DFT results

famatinite Cu3SbS4 (space group I-42m) was studied in PBEsol (remark: doubtful), where its phonon-limited resistivity at 300 K equals 77.4 μΩ cm.
Within PBEsol, B2 IrAl (space group Pm-3m) (at 6 GPa) is found to have a phonon-limited resistivity at 300 K of 3.1 μΩ cm.
Within r2SCAN, delta-tungsten carbide (+3% equibiaxial strain in (0001)) is found to have a phonon-limited resistivity at 300 K of 16.1 μΩ cm. When unstrained WC (P-6m2) is measured, the resistivity is 19.2 μΩ cm (printed as conductivity).
Within r2SCAN, hexagonal molybdenum phosphide (under an applied pressure of 2 GPa) is found to have a phonon-limited resistivity at 300 K of 10.8 μΩ cm.
hexagonal rhenium diboride (under an applied pressure of 12 GPa) was studied in PBEsol, where its phonon-limited resistivity at 300 K equals 5.1 μΩ cm.
blue gold (AuIn₂) (under an applied pressure of 8 GPa) was studied in r2SCAN, where its phonon-limited resistivity at 300 K equals 4.9 μΩ cm. In the lab, AuIn2 (Fm-3m) at ambient pressure shows a resistivity of 6.3 μΩ cm (273 K).
NaCl-type scandium antimonide (under an applied pressure of 3 GPa) was studied in PBEsol, where its phonon-limited resistivity at 300 K equals 13.7 μΩ cm.
TaMoCN (space group P3m1) was studied in r2SCAN, where its phonon-limited resistivity at 300 K equals 33.7 μΩ cm.
Within PBEsol, Ta₂CuAl (space group P4/mmm) is found to have a phonon-limited resistivity at 300 K of 27.6 μΩ cm.
Within PBEsol, WNbMo2 (space group P2/m) (on the lattice of TaNbMo2) is found to have a phonon-limited resistivity at 300 K of 4.7 μΩ cm.
W₃Re (space group P4₂/mmc) was studied in PBEsol, where its phonon-limited resistivity at 300 K equals 39.4 μΩ cm.
Within r2SCAN, B2 MgSc is found to have a phonon-limited resistivity at 300 K of 21.9 μΩ cm.
CsCl-type RuTi was studied in r2SCAN, where its phonon-limited resistivity at 300 K equals 5.3 μΩ cm.
Within PBEsol, orthorhombic OsB2 (space group Pmmn) (-1.2% biaxial strain in the (010) plane) is found to have a phonon-limited resistivity at 300 K of 26.0 μΩ cm. Experiment gives unstrained OsB2 (orthorhombic, Pmmn) a resistivity of 36 μΩ cm (ceramic, 300 K, four-probe ac resistivity).
copper (space group Fm3̄m) (under an applied pressure of 12 GPa) was studied in PBEsol, where its phonon-limited resistivity at 300 K equals 1.4 μΩ cm. As measured, Cu (Fm-3m) at ambient pressure has a resistivity of 1.678 μΩ cm (polycrystal, 293 K, handbook value).
Within PBEsol, TiB (space group Pnma) is found to have a phonon-limited resistivity at 300 K of 15.4 μΩ cm. When it is measured, the resistivity is 40 μΩ cm (293 K).